Calculated properties

Cr5 Se2 Te6 [C2/m] was studied in DFT-r2SCAN, where its atomic volume equals 24.9 Å^3/atom.
C13H9IN2O6 [P-1] was studied in r2SCAN+rVV10, where its atomic volume equals 10.5 Å^3/atom.
Within r2SCAN+rVV10, P1 Sb1 Sr3 [Pnma] is found to have an atomic volume of 36.1 Å^3/atom.
Within DFT-r2SCAN, N1 V1 Y2 Zn1 [P4/mmm] is found to have an atomic volume of 18.7 Å^3/atom.
Within DFT-r2SCAN, Ce1 H2 La1 Te2 [P-6m2] is found to have an atomic volume of 22.6 Å^3/atom.
In the lab, Ba2Nb2TeO10 (Pbca) shows a volume of 14.90 Å³/atom (diffraction). Ba2Nb2TeO10 [Pbca] was studied in DFT-r2SCAN, where its atomic volume equals 15.1 Å^3/atom.
Within DFT-r2SCAN, As1 Cu2 Ge2 P3 [C2] is found to have an atomic volume of 19.2 Å^3/atom.
Within DFT-r2SCAN, Dy3 Ga8 Ir3 [Immm] is found to have an atomic volume of 17.8 Å^3/atom.
Co1 O4 Sr1 Y1 [I4mm] was studied in r2SCAN+U, where its atomic volume equals 11.9 Å^3/atom.
In2 N1 O1 Sr6 [Fm-3m] was studied in r2SCAN+rVV10, where its atomic volume equals 28.4 Å^3/atom.
Within DFT-r2SCAN, O4 Ra1 W1 [I4₁/a] is found to have an atomic volume of 18.0 Å^3/atom.
Within DFT-r2SCAN, Al1 Ge3 Hf2 [Amm2] is found to have an atomic volume of 17.6 Å^3/atom.
Au1 O2 Rb5 S1 [P4/mmm] was studied in r2SCAN+rVV10, where its atomic volume equals 30.9 Å^3/atom.
Within DFT-r2SCAN, Ag1 Au2 Ni1 [P4/mmm] is found to have an atomic volume of 15.7 Å^3/atom.
Within r2SCAN+U+rVV10, Cl5 Mg1 Mn1 Rb1 [C2/c] is found to have an atomic volume of 26.8 Å^3/atom.
Hf1 Rh8 Sb2 [Immm] was studied in DFT-r2SCAN, where its atomic volume equals 16.0 Å^3/atom.
Ba3 Na4 P4 [Immm] was studied in r2SCAN+rVV10, where its atomic volume equals 25.7 Å^3/atom.
Within DFT-r2SCAN, Au3 Ba1 Mg9 [C2/m] is found to have an atomic volume of 22.1 Å^3/atom.
YAgHfS4 [Imma] was studied in DFT-r2SCAN, where its atomic volume equals 23.4 Å^3/atom.
Ga1 Ni6 Sc2 [C2/m] was studied in DFT-r2SCAN, where its atomic volume equals 13.2 Å^3/atom.
Ga1 Mn1 Se5 Sr2 [Cmc2₁] was studied in r2SCAN+rVV10, where its atomic volume equals 25.0 Å^3/atom.
CaCu8Sn3 [P3m1] was studied in DFT-r2SCAN, where its atomic volume equals 15.5 Å^3/atom.
Within DFT-r2SCAN, In2 Pt7 Sr3 [R-3m] is found to have an atomic volume of 20.4 Å^3/atom.
Within DFT-r2SCAN, At1 Ca2 K1 O6 [R3] is found to have an atomic volume of 15.8 Å^3/atom.
Au1 Pt1 Zn2 [P4/mmm] was studied in DFT-r2SCAN, where its atomic volume equals 14.9 Å^3/atom.
Ba1 Bi12 Ni4 [Im-3] was studied in r2SCAN+rVV10, where its atomic volume equals 26.5 Å^3/atom.
In experiments on Cs2 Cu3 F12 Zr1 (R-3m), the volume is 16.79 Å³/atom (292 K, diffraction). Within r2SCAN+U, Cs2 Cu3 F12 Zr1 [R-3m] is found to have an atomic volume of 16.8 Å^3/atom.
Eu2 I5 K1 [P2₁/c] was studied in r2SCAN+rVV10, where its atomic volume equals 38.5 Å^3/atom.
Ge2 Mn6 Sc1 Sn4 [Amm2] was studied in DFT-r2SCAN, where its atomic volume equals 17.7 Å^3/atom.
Within DFT-r2SCAN, Bi1 Mg1 O6 Ru1 [P-31c] is found to have an atomic volume of 11.9 Å^3/atom.
Within DFT-r2SCAN, In2 Mg2 Pd1 [I4/mmm] is found to have an atomic volume of 20.6 Å^3/atom.
Hf1 In1 Rh1 [Cmcm] was studied in DFT-r2SCAN, where its atomic volume equals 18.5 Å^3/atom.